First-principles data

Within DFT (r2SCAN), Zr in dilute solid solution in ZrTa₁₁Si₂₄ (space group No. 5) is found to have a dissolution energy of the dopant of -1.46 eV, an E_sol(dopant) at the solubility limit of 0.52 eV, an impurity relaxation volume Ω_rel of 5.5 Å3 and a binding energy E_bind between a dopant atom and a vacancy of 0.01 eV. lambda-manganese dioxide was studied in DFT (r2SCAN), where its theoretical band gap equals 2.19 eV. In experiments on MnO2 (β), the band gap is 0.26 eV (thermal gap from intrinsic conduction, intrinsic conductivity vs temperature). Within the study of doping limits (r2SCAN, against HSE06's band edges), germanium disulfide (GeS₂) (space group No. 122) is found to have an E_CBM − E_pin for n-type doping of 0.52 eV and a p-type pinning energy relative to the VBM of 0.17 eV. Li5NiNb6O18 (space group P1) was studied in DFT (r2SCAN), where its site magnetic moment (max.) equals 1.51 μB, its saturation magnetization equals 0.04 T, its absolute value of the spin polarization at E_F equals 97 % and its lowest energy among non-FM spin configurations, referenced to FM equals 13 meV per magnetic atom. Ga₇SbP₈Se₃₂ (space group No. 23) was studied in optB86b-vdW, where its density equals 4.22 g cm⁻³. Mg3In2Se6 (space group R3) was studied in TASK, where its theoretical band gap equals 2.28 eV. Within DFT (r2SCAN), FeCoAl (space group P3m1) is found to have a V/N of 11.6 Å³/atom. Within r2SCAN+U, diopside (calcium magnesium metasilicate) is found to have a K_0 of 116 GPa. Measurements on it find a bulk modulus of 113 GPa (diopside, single crystal, isothermal, static compression). rock-salt scandium monosulfide (space group No. 225) was studied in DFT (r2SCAN), where its theoretical band gap equals 0.00 eV. Measurements on ScS (Fm-3m) find a band gap of 0 eV (metallic, no gap). Within DFT (PBEsol), the (100) surface of GaPb2Sb (space group I-42d) (remark: perhaps lowered by a distortion) is found to have a specific surface energy of 0.35 J/m^2. Within DFT (r2SCAN), Ca15Ti16O48 (space group Pm) (no spin) is found to have a density of 3.97 g cm⁻³, a cohesive energy (E_coh) of 6.43 eV per atom and a Fermi-level density of states of 0.416 per eV per atom. calcium thioaluminate (CaAl₂S₄) (space group No. 70) was studied in DFT (r2SCAN), where its net magnetization equals 0.00 μ_B/atom. LiV₂O₄ spinel was studied in DFT (r2SCAN), where its V/N equals 9.9 Å³/atom. When LiV2O4 (Fd-3m) is measured, the volume is 10.00 Å³/atom (295 K, diffraction). Ti₄MoC₅ (space group No. 194) (temperature: 300, doping: 20) was studied in r2SCAN with spin-orbit coupling, where its electron conductivity effective mass m*_c (n = 10²⁰ cm⁻³, T = 300 K) equals 0.50 m_e and its p-type conductivity mass at 300 K and a doping level of 10²⁰ cm⁻³ equals 0.52 m_e. Er6Cu16Al7 (space group Fm-3m) was studied in DFT (r2SCAN), where its G equals 62 GPa and its Young's modulus of elasticity equals 156 GPa. The (213) face of RhCu₃ (space group No. 139) was studied in DFT (r2SCAN), where its work function Φ equals 4.78 eV. Ir₇Al (space group No. 225) was studied in DFT (r2SCAN), where its G equals 203 GPa and its Young's modulus of elasticity equals 508 GPa. LiCuAl₂Te₄ (space group No. 121) was studied in hybrid DFT (HSE06), where its theoretical band gap equals 1.92 eV. The (111) face of ZnAl₃ (space group No. 221) was studied in DFT (r2SCAN), where its specific surface energy equals 0.83 J/m^2. Within DFT (r2SCAN), vanadium monoboride (VB) (space group No. 62) is found to have an E_f of -0.91 eV per atom. In the lab, VB (Cmcm) shows a formation enthalpy of -138.49 kJ/mol (298 K). Cu₃Ni₄ZrO₁₂ (space group No. 204) was studied in DFT (r2SCAN), where its K_0 equals 237 GPa. Ba₃Fe₂O₆ (space group No. 139) was studied in hybrid DFT (HSE06), where its theoretical band gap equals 2.96 eV. TaMnRu₂ (space group No. 225) was studied in DFT (r2SCAN), where its V/N equals 14.8 Å³/atom. Within DFT (r2SCAN), Mn₂Pd₆Cu (space group No. 136) is found to have an E_f of -0.34 eV per atom. Within DFT (r2SCAN), otavite (cadmium carbonate) (space group No. 167) is found to have a net magnetization of 0.00 μ_B/atom. Within hybrid DFT (HSE06), DyH₂I (space group No. 166) (remark: 4f levels left out) is found to have a theoretical band gap of 2.26 eV. The (100) surface of antiperovskite La3InN (space group Pm-3m) was studied in r2SCAN+rVV10, where its specific surface energy equals 1.04 J/m^2. Within r2SCAN+U, SrZnCo(PO4)2 (space group P-1) is found to have a net magnetization of 0.00 μ_B/atom. Within r2SCAN+rVV10, orthorhombic Y₂TiO₅ is found to have a net magnetization of 0.00 μ_B/atom. strontium zinc oxide (SrZnO₂) (space group No. 62) was studied in hybrid DFT (HSE06), where its theoretical band gap equals 3.89 eV. Measurements on SrZnO2 (Pnma) find a band gap of 3.95 eV (nanostructure, optical absorption edge). Within DFT (r2SCAN), V_{Hf}× in Hf₅Si₃ (space group No. 193) (in the hafnium-rich limit) is found to have an E_form of 2.41 eV. Within r2SCAN+rVV10, gamma-copper iodide (space group No. 216) (remark: no self-trapped carrier was found) is found to have a hole self-trapping energy of 0.00 eV.